Simulation summary

When As(Se) (site 3 of 3) in SnSSe in Cm, #8 (with 25% arsenic) is calculated with PBE, the a is 13.02 Å, the unit-cell parameter b is 7.435 Å, the unit-cell parameter c is 7.731 Å, the doped-site bond distance d_avg, averaged over the 3 nearest neighbours is 2.758 Å and the relative change in volume per atom is -0.896 %.
When Mn(Co) in cobalt in Fm-3m, #225 (with 12.5% manganese) is calculated with PBEsol, the a is 3.475 Å, the doped-site bond distance d_avg, averaged over the 12 nearest neighbours is 2.457 Å and the relative change in volume per atom is 0.390 %.
We ran PBE on Ti(Ta) in HfTaV4 in F-43m, #216 (1 out of 4) and found that its a is 7.219 Å, its doped-site bond distance d_avg, averaged over the 16 nearest neighbours is 3.031 Å and its relative change in volume per atom is -0.034 %.
When vanadium substituting for tungsten in C11b tungsten disilicide ((001)-oriented, in-plane biaxial strain of -1.2%, 1 of 9 sites doped) is calculated with PBEsol, the a is 3.165 Å, the unit-cell parameter c is 7.842 Å, the doped-site bond distance d_avg, averaged over the 10 nearest neighbours is 2.565 Å and the relative change in volume per atom is -0.143 %.
We ran LDA on Ta2Nb2AsP3 in C2, #5 and found that its a is 4.711 Å, its unit-cell parameter b is 11.32 Å and its unit-cell parameter c is 4.711 Å.
We ran r2SCAN+D3(BJ) on In2SeS in P63mc and found that its a is 3.945 Å and its unit-cell parameter c is 16.72 Å.
We ran PBE on GaBSb2 in R3m and found that its a is 4.050 Å and its unit-cell parameter c is 20.22 Å.
We ran PBEsol on Nb(Ta) in tantalum diarsenide in C2/m, #12 (with 16.7% niobium) and found that its a is 9.335 Å, its unit-cell parameter b is 3.378 Å, its unit-cell parameter c is 7.756 Å, its doped-site bond distance d_avg, averaged over the 11 nearest neighbours is 2.840 Å and its relative change in volume per atom is 0.071 %.
When HfSnO4 in Cmmm, #65 is calculated with PBE, the a is 6.847 Å, the unit-cell parameter b is 6.897 Å, the unit-cell parameter c is 3.223 Å, the mass density is 7.882 g/cc, the average nearest-neighbor distance ⟨dNN⟩ is 2.093 Å and the shortest nearest-neighbor distance is 2.086 Å.
We ran PBE on Y substituting for Ba in BaCaSi4 in P2/m (1 in 4) and found that its a is 5.019 Å, its unit-cell parameter b is 3.981 Å, its unit-cell parameter c is 6.896 Å, its doped-site bond distance d_avg, averaged over the 6 nearest neighbours is 3.083 Å and its relative change in volume per atom is -3.731 %.
In experiments on Li2SiO3 (Cmc21), a = 9.36, b = 5.395, c = 4.675 Å (diffraction, on the paper's own axes). When lithium metasilicate in Cmc21, #36 is calculated with r²SCAN, the a is 9.352 Å, the unit-cell parameter b is 5.364 Å and the unit-cell parameter c is 4.664 Å.
We ran PBEsol on Ga(Ge) in GeSi7 in R3, #146 (1 out of 4) and found that its a is 9.428 Å, its unit-cell parameter c is 5.727 Å, its doped-site bond distance d_avg, averaged over the 4 nearest neighbours is 2.442 Å and its relative change in volume per atom is 0.000 %.